Calculated properties

strontium beryllium oxide Sr₂Be₃O₅ [P-6, no. 174], no spin; r2SCAN; volume: 12 Å³ per atom
lanthanum rhodium bismuth telluride La₁₃Rh₄Bi₉Te₄ [R3, no. 146]; r2SCAN; volume: 33 Å³ per atom
Y₂OS₂ [P2₁/c, no. 14]; PBE; volume: 19 Å³ per atom; vs measured: volume 19.20 Å³/atom (293 K, diffraction)
Li8MgGe [I41/a], no spin; PBE; volume: 18 Å³ per atom
thallium tantalum oxide TlTaO₄ [I4₁md, no. 109]; r2SCAN+rVV10; volume: 13 Å³ per atom
Sc3Ni3SbAs2 [P-62m]; PBE; volume: 16 Å³ per atom
beryllium fluoride BeF₂ [P4₁22, no. 91]; r2SCAN; volume: 13 Å³ per atom; vs measured: BeF2 (P6222): volume 12.43 Å³/atom (diffraction)
rubidium magnesium tin oxide Rb₂MgSnO₄ [Pnnm, no. 58]; r2SCAN+rVV10; volume: 14 Å³ per atom
SbCl₃F₂ [I4, no. 79]; r2SCAN+D4; volume: 25 Å³ per atom; vs measured: volume 24.89 Å³/atom (diffraction)
Th3Re5Si5 [Amm2]; r2SCAN; volume: 19 Å³ per atom
ordered Cs₀.₅Rb₀.₅F [R-3m, no. 166]; r2SCAN+rVV10; volume: 24 Å³ per atom
Sc4GaAl [P-6m2]; PBE; volume: 21 Å³ per atom
Li5AlS4 [I-42m]; PBE; volume: 17 Å³ per atom
K₂C₃O₄F₆ [Cm, no. 8]; PBE0; volume: 16 Å³ per atom
europium sulfide EuS₃ [P-42₁m, no. 113]; r2SCAN+D3; volume: 21 Å³ per atom
α-ZrNI [Pmmn]; r2SCANh; volume: 25 Å³ per atom
cobalt iron oxide CoFe₃O₆ [Pc, no. 7]; r2SCAN+U; volume: 10 Å³ per atom
thorium nickel bismuth antimonide Th₆Ni₅Bi₅Sb₃ [P1, no. 1]; r2SCAN; volume: 24 Å³ per atom
BPS₄ [P-43n, no. 218]; r2SCANh; volume: 23 Å³ per atom; vs measured: BPS4 (I222): volume 22.15 Å³/atom (diffraction)
Tl₂Ag₂TeS [Pmn2₁, no. 31]; r2SCAN+rVV10; volume: 25 Å³ per atom
CsAuBr4 [P21/c]; r2SCAN+rVV10; volume: 35 Å³ per atom
Al(SO4)F [I212121]; r2SCAN; volume: 11 Å³ per atom
LuSb3F12 [Cm]; r2SCAN; volume: 15 Å³ per atom
potassium oxide KO₃ [Cmcm, no. 63]; r2SCAN; volume: 17 Å³ per atom; vs measured: KO3 (I4/mcm): volume 16.35 Å³/atom (diffraction)